{"compound": "CaScTaIr2", "space_group": "I-4m2", "system": "(100) surface, 4.3 Å film", "method": "HSE12s", "density of states within about 0.2 eV of the Fermi level [states/eV per atom]": 0.766}
{"compound": "MgAg2GeS4", "space_group": "I-4", "system": "(100) surface, 11.3 Å film", "method": "vdW-DF3-opt2", "ionization potential [eV]": 6.24}
{"compound": "Cd5S2SeTe2", "space_group": "Cm", "system": "(010) surface, 6.5 Å film", "method": "LDA", "ionization potential [eV]": 5.68}
{"compound": "NiAs-type STi", "method": "PBEsol", "volume [Å³ per atom]": 14.3, "lab value": "volume 15.18 Å³/atom (diffraction)"}
{"compound": "CaCuO4Pt", "space_group": "Imma", "method": "r2SCAN", "lattice constant a [Å]": 6.027, "lattice constant b [Å]": 6.336, "lattice constant c [Å]": 9.385}
{"compound": "As2BaO8Pt", "space_group": "C2/m", "system": "neutral interstitial argon (Ar_{i}), 36-atom supercell", "method": "HSE06", "calculated widest gap near the Fermi level [eV]": 3.416, "calculated gap between filled and empty levels [eV]": 3.416}
{"compound": "Nb2Ni", "space_group": "P4/nmm", "method": "LDA", "calculated band gap [eV]": 0.00}
{"compound": "CoW (11-20)", "space_group": "R-3m", "system": "5.4 Å slab", "method": "CHGNet 0.3.0 (machine-learned potential)", "surface energy [J/m²]": 2.18}
{"compound": "As3Ca2Zn2", "space_group": "P-1", "system": "neutral calcium vacancy (VCa) (6-fold site), 28-atom supercell", "method": "r2SCAN", "mean outward shift of the defect site's first shell of neighbours [Å]": -0.003, "largest shift of a host atom [Å]": 0.159}
{"compound": "BaZnO2", "space_group": "Pna21", "system": "(100) surface, 9.5 Å film", "method": "r2SCAN+D3(BJ)", "ionization potential [eV]": 2.62}
{"compound": "ordered CdGeAs0.5P1.5", "space_group": "C2", "method": "r2SCAN", "density [g/cm³]": 4.825, "mean distance to the nearest neighbour [Å]": 2.405, "lattice constant a [Å]": 12.36, "lattice constant b [Å]": 5.796, "lattice constant c [Å]": 5.836, "β of the conventional cell [°]": 117.7}
{"compound": "Na2O4U (100)", "space_group": "Pbam", "system": "8.5 Å slab", "method": "PBEsol+U+D3(BJ)", "electron affinity [eV]": 3.47}